First-principles data

- MgTa2O6 in Pc: r2SCAN+U formation energy from the elements -3.18 eV/atom
- TbAl2 in Fd-3m: r²SCAN width of the photon-energy range with indefinite permittivity 0.00 eV, C* (CIE L*C*h) 6, lightness L* 83.2, a* value -2, b* 6, smallest principal value of ħω_p 3.62 eV
- inverse Heusler Co2FeAl in F-43m: r²SCAN formation energy from the elements -0.17 eV/atom; vs observed: Co2FeAl (alloy, Pm-3m): formation enthalpy -0.2332 eV/atom (298 K, high-temperature direct synthesis calorimetry)
- monoclinic Sr3AsP in P2_1/c: r²SCAN B_0 36 GPa
- ε-lutetium(III) sulfide: r²SCAN r2SCAN-BTE phonon thermal conductivity at 300 K, maximised over all directions 7.65 W m⁻¹ K⁻¹
- tetragonal Na2HgGeO4 in I-4: r²SCAN density ρ 5.37 g/cm³, signed distance to the hull of all other phases (positive above) 46 meV per atom, E_coh per atom 3.75 eV/atom
- Cu2ZrTe3 in C2/m: GGA-PBEsol formation energy from the elements -0.50 eV/atom
- tetragonal Y4ZrRh5 in P4/mmm: linear response in r2SCAN λ_ep 0.20
- monoclinic Ag2CdSiTeSe3 (110) surface in Cm: r2SCAN+rVV10 E_surf 0.46 J/m2
- monoclinic NaGaW2O8 in P2/c: HSE theoretical band-gap energy 4.74 eV
- rhombohedral Sc5Zr3N8 in R-3m: r²SCAN highest Γ-point phonon frequency without LO–TO splitting 607 cm-1, wavenumber of the softest optical phonon 176 cm-1, root-mean-square vibrational frequency 401 cm-1
- CuCd2GaSe4 in I-42m, (101) surface: r²SCAN E_surf 0.42 J/m2